Calculations on W2GaC in R3m (-1.2% biaxial strain in the (0001) plane) with PET-OMAD-S (machine-learned potential) yield an atomic volume of 12.8 A^3/atom. Calculations on Cu<sub>5</sub>Si in #189 with optB88-vdW yield an atomic volume of 12.1 A^3/atom. Calculations on AlBP2 in Pmn21 with PET-OMat-S (machine-learned potential) yield an atomic volume of 15.9 A^3/atom. With r²SCAN-L, we obtain for alpha-cristobalite SiO2 in P41212 (+3% uniaxial strain along [001]) an atomic volume of 14.4 A^3/atom. Experiment gives unstrained SiO2 (P41212) a volume of 14.11 Å³/atom (10 K, diffraction). Calculations on TiSi<sub>4</sub>TaC<sub>6</sub> in #156 (+1.2% (10-10) biaxial strain) with PBEsol yield an atomic volume of 11.6 A^3/atom. With r²SCAN, we obtain for Sc<sub>2</sub>Te in #194 an atomic volume of 26.4 A^3/atom. With PBEsol, we obtain for TiV<sub>3</sub>Mo<sub>2</sub>C<sub>3</sub> in #156 an atomic volume of 11.4 A^3/atom. Calculations on RuAg in #156 with PBEsol yield an atomic volume of 14.9 A^3/atom.